Simulation summary

Sr2Ag2Sn (C2/c), compare: mixture
functional: LDA
volume in the local-density approximation: 25.65 Å^3/atom
LDA-calculated formation enthalpy ΔHf at 0 K: -0.494 eV per atom

gamma2-Mn5Al8 (R3m)
functional: r2SCAN
mass per unit volume: 4.39 g/cc
energy of cohesion: 3.70 eV per atom
total DOS at the Fermi energy: 0.392 per eV per atom

Ba2OTe (P4/nmm)
functional: HSE06
cell volume per atom: 32.2 Å^3/atom
measured: volume 31.49 Å³/atom (200 K, diffraction)

As2Te2Se (R-3m)
functional: r2SCAN+rVV10
magnetic moment: 0.00 μB/atom

CeMoF6 (P312)
functional: r2SCAN+U
cell volume per atom: 16.6 Å^3/atom

NdCuAl (P-62m)
functional: r2SCAN
mass per unit volume: 6.36 g/cc
energy above the lowest-energy combination of other phases: -12 meV atom⁻¹
total DOS at the Fermi energy: 0.63 per eV per atom

Li2ZnSiS4 (I-42m)
functional: r2SCAN+rVV10
elongation of the equilibrium crystal shape: 1
flatness of the equilibrium crystal habit: 1
fraction of the Wulff shape covered by the predominant {hkl} family: 38.8 %
mean surface energy of the equilibrium morphology: 0.71 J/m2
E_form (5 nm NP): -1.049 eV per atom
sphericity of the Wulff shape: 0.95

Gd3RuO7 (Cmcm)
functional: HSE06
computed smallest direct gap: 2.42 eV

TbRuGa3 (Pm-3m)
functional: r2SCAN
remark: 4f moments left out
magnetic moment: 0.00 μB/atom

Be15VO16 (P1)
functional: r2SCAN
remark: the magnetic order is undecided
magnetic moment: 0.09 μB/atom

Mg3WN4 (Pmn21)
functional: r2SCAN, without spin-orbit coupling, over all directions
average electron effective mass: 3.87 m_0

scandium(III) oxide (Sc2O3) (R-3c)
functional: r2SCAN
formation energy from the elements: -3.82 eV per atom
measured: Sc2O3 (Ia-3): formation enthalpy -3.951 eV/atom (298 K)